Computed values

Formula  Space group  System  Method  Mean atomic volume [Å^3/atom]  experimental value
KNaLi$_2$Cl$_2$I$_2$  R3m  m/n superlattice, m = 2, n = 2  PET-MAD-S 1.6+D3(BJ) (machine-learned potential)  25.7  -
face-centered cubic platinum  -  -  DFT-LDA  14.7  volume = 15.09 Å³/atom (diffraction)